First-principles data

YFeIn [#12] was studied in PBEsol, where its average volume per atom equals 20.4 Å3/atom.
Within BEEF-vdW, Pd7Ag [#225] is found to have an average volume per atom of 16.1 Å3/atom.
BaFBr [#129] (in the BaFCl lattice) was studied in PBE0, where its calculated band gap Eg equals 6.58 eV. Measurements on unstrained BaFBr (P4/nmm) find an optical gap of 7.6 eV (excitation spectrum threshold).
Within HSE06, CuIn5 [#123] (remark: doubtful: it includes the strain energy of another functional's geometry) is found to have an E_form of 0.02 eV/atom.
Within r²SCAN, Li3MgIr4Zn4 [#8] is found to have a ρ of 10.95 g/cm3, an average nearest-neighbor distance of 2.617 Å, an a-axis lattice constant of 5.536 Å, a b lattice parameter of 8.529 Å, a c of 7.037 Å and an angle between the a and c axes of the conventional cell of 101.1 deg.
Ga2Al6N6AsP [#8] (uniaxially strained by +3% along [100]) was studied in HSE06, where its calculated band gap Eg equals 0.24 eV.
Within LDA, Fe2Si (diiron silicide) [#164] (uniaxially strained by -1.6% along [0001]) is found to have an average volume per atom of 10.0 Å3/atom.
Fe6Cu3PdNi2 [#123] was studied in SevenNet-0 (machine-learned potential), where its E_form equals 0.08 eV/atom.
SrCoPdO6 [#162] (uniaxially strained by +1% along [0001]) was studied in PBEsol, where its average volume per atom equals 12.9 Å3/atom.
PbTe (lead(II) telluride) [#194] (uniaxially strained by -1% along [0001]) was studied in LDA, where its E_strain equals 0.509 meV per atom and its uniaxial normal stress (compression negative) equals -0.479 GPa.
Fe3Ni5 [#166] (+1.6% biaxial strain in (0001), no Poisson relaxation) was studied in PBEsol, where its average nearest-neighbor distance equals 2.478 Å, its d_min(Ni–first shell) equals 2.474 Å and its largest Ni–ligand distance in the first coordination shell equals 2.507 Å.
CaGa2Sb [#123] was studied in SevenNet-l3i5 (machine-learned potential), where its lowest ω_opt(Γ) (< 0 if imaginary) equals 17.80 cm-1.